First-principles data

## P3N3Cl6 (R32)
r²SCAN+D4 results
V/N: 27 Å³ per atom
experiment: P3N3Cl6 (Pnma): volume 23.65 Å³/atom (diffraction)

## CaInSe2 (P4/nmm)
r²SCAN+rVV10, for the best-conducting or the mean polarisation results
photon energy for an interband contribution of 1 to the imaginary permittivity (light polarized along the best-conducting direction or polarization-averaged): 2.14 eV
lowest plasmon excitation energy (polarization-averaged or polarized along the best-conducting direction): 1.78 eV

## Pd4AuBi2 (C2/m)
r²SCAN+rVV10 results
volumetric mass density: 13.32 g/cm³
E_hull (compound itself excluded from the hull): 22 meV per atom
cohesive energy per atom: 4.04 eV per atom
density of states at the Fermi energy: 0.45 per eV per atom

## ordered PtIn1.5Al0.5 (I-42d)
GGA-PBEsol results
volumetric mass density: 10.11 g/cm³
density of states at the Fermi energy: 0.43 per eV per atom